Calculated properties

1. L12 VRh3(111) slab, 6.5 Å film: GGA-PBEsol D(E) averaged from about 0.2 eV below to about 0.2 eV above E_F 1.114 states/eV per atom
2. Al2 As5 Ga5 Sb2 in P1, neutral Al_As defect (site 3 of 5), 28-atom cell: HSE calculated largest energy gap near the Fermi level 0.685 eV, calculated energy separation between the highest filled and lowest empty states 0.000 eV
3. Mo3InS3 in P63/m, (0001) surface, 11.1 Å film: r²SCAN (remark: doubtful: the cells may differ in a second way, such as a distortion that only some of them made, so their differences needn't come from the stated change) surface energy σ 1.00 J/m²
4. Mn1 Ni3 in R-3m: MEAM (force field) atomic volume 11.3 Å³/atom [expt.: Mn1 Ni3 (Pm-3m): volume = 11.60 Å³/atom (diffraction)]
5. Ti1 W1 in R3, neutral V_Ti defect (12-fold site), 32-atom cell: r²SCAN+D3(BJ)-ATM (remark: doubtful: the average over energy may be far from the value at the Fermi level itself, and can even change the other way) D(E) averaged from about 0.4 eV below to about 0.4 eV above E_F 0.952 states/eV per atom
6. Mo2 V1(001) slab in I4/mmm, 9.2 Å film: HSE (remark: doubtful: it includes the strain energy of another functional's geometry) surface energy σ 4.08 J/m²
7. Fr1 H5 Rb4 in Immm, Cl_H defect (site 1 of 3), 1 in 15: HSE calculated largest energy gap near the Fermi level 3.794 eV, calculated energy separation between the highest filled and lowest empty states 3.794 eV
8. Sb1 Si1 Ti1 in P4/nmm: PBEsol+DMFT largest local d moment surviving at long times in the paramagnet 0.119 Bohr magnetons, largest instantaneous d-electron local moment 1.645 Bohr magnetons, quasiparticle mass enhancement factor m*/m_b 1.114